In3CrO6 (space group Ia-3)
functional: r2SCAN meta-GGA
total magnetic moment per atom: 0.00 Bohr magnetons per atom

NaLaSe4 (space group P4/nbm), temperature: 600, carriers: electrons, doping: 19
functional: r2SCAN meta-GGA
electron POP scattering rate at 600 K (undoped crystal): 253.7 per ps
electron DP constant: 0.9 eV
high-frequency dielectric constant ε$_∞$ used in the AMSET calculation: 7.1

Gd4Te7 (space group P-4m2)
functional: r²SCAN+rVV10
remark: the magnetic order is undecided
total magnetic moment per atom: 0.00 Bohr magnetons per atom

Hf$_2$CBi (space group P6$_3$/mmc)
functional: r2SCAN meta-GGA
electrical resistivity at 300 K: 18.6 μΩ·cm

AlVB$_4$ (space group Immm)
functional: r2SCAN meta-GGA
mass density: 4.12 g/cm3
energy above the lowest-energy combination of other phases: 22 meV atom⁻¹
cohesive energy: 5.90 eV per atom
electronic DOS g(E$_F$): 0.21 per eV per atom

AlFe$_4$Ge (space group C2/m), element: Fe
functional: r²SCAN, calibrated
Mössbauer isomer shift (IS) of iron-57: 0.23 mm/s

Ti$_2$ScO$_5$ (space group C2/c)
functional: GGA-PBEsol
volume per atom: 10.9 A^3/atom

CaZrAs2 (space group R-3m)
functional: r2SCAN meta-GGA
bulk modulus B: 77 GPa

Ag$_3$CaGe (space group P4/nmm)
functional: r²SCAN+rVV10
ΔH$_f$: -0.22 eV per atom

V$_2$ZnO$_6$ (space group Pbcn)
functional: r²SCAN+U
bulk modulus B: 162 GPa
expt.: V2ZnO6 (monoclinic ambient phase, C2/m): bulk modulus = 129 GPa (300 K, high-pressure synchrotron powder XRD)

Zn$_3$Au$_5$Ba$_2$ (space group Ibam)
functional: r2SCAN meta-GGA
mass density: 10.49 g/cm3
energy above the lowest-energy combination of other phases: 37 meV atom⁻¹
cohesive energy: 3.11 eV per atom
electronic DOS g(E$_F$): 0.39 per eV per atom

ordered Sb$_2$Se$_{1.5}$S$_{1.5}$ (space group P2$_1$/m)
functional: r²SCAN+rVV10
ΔH$_f$: -0.30 eV per atom